Calculated properties

## O2H5I (Cm)
r²SCAN+rVV10 results
V/N: 13 Å³/atom

## MnTaO4 (I41md)
DFT (r2SCAN) results
V/N: 11 Å³/atom

## MnNiPd (I4mm)
DFT (r2SCAN) results
V/N: 13 Å³/atom

## WMo3O8 (P1)
DFT (r2SCAN) results
V/N: 11 Å³/atom

## SrMg2FeH8 (P-3m1), no spin
DFT (r2SCAN) results
V/N: 9 Å³/atom

## Zr2Fe3Si (P63/mmc)
DFT (PBE) results
V/N: 14 Å³/atom

## LaUIr2 (R-3m)
DFT (PBE) results
V/N: 24 Å³/atom

## stannite Cu2HgGeTe4 (I-42m)
r²SCAN+rVV10 results
V/N: 28 Å³/atom

## L21 Co2FeAl
DFT (r2SCAN) results
V/N: 11 Å³/atom

## ordered Sr0.5Ca0.5HfO3 (R3)
DFT (r2SCAN) results
V/N: 13 Å³/atom

## La2NiCoO6 (P21/c)
hybrid DFT (HSE06) results
V/N: 11 Å³/atom

## LiEu2RhN2 (Pmmm)
DFT (r2SCAN) results
V/N: 17 Å³/atom

## RaBa2Cl6 (P-3m1)
r²SCAN0 results
V/N: 34 Å³/atom

## Rb2BaBr4 (I-42d)
DFT (PBE) results
V/N: 38 Å³/atom

## NaCr2O4 (Fd-3m)
DFT (r2SCAN) results
V/N: 11 Å³/atom

## ordered Na0.5Li0.5AuSi (Imm2)
DFT (r2SCAN) results
V/N: 18 Å³/atom

## KZrH5 (P4/n), spin polarization neglected
DFT (PBE) results
V/N: 11 Å³/atom

## Ba2CuHgO4 (P4/mmm)
hybrid DFT (HSE06) results
V/N: 18 Å³/atom

## Y3CoIr2Sn3 (P-62m)
DFT (r2SCAN) results
V/N: 20 Å³/atom

## ZnTh2HfP2N8 (C2)
DFT (PBEsol) results
V/N: 12 Å³/atom

## Cs3CuCl2F3 (P-1)
DFT (r2SCAN) results
V/N: 29 Å³/atom

## Ca2Ir9B6 (R-3m)
DFT (r2SCAN) results
V/N: 14 Å³/atom

## KCuZnTe2 (I-4m2)
DFT (PBE) results
V/N: 28 Å³/atom

## Cs2O (P21/c)
DFT (r2SCAN) results
V/N: 31 Å³/atom
experimental value: Cs2O (R-3m): volume = 33.10 Å³/atom (diffraction)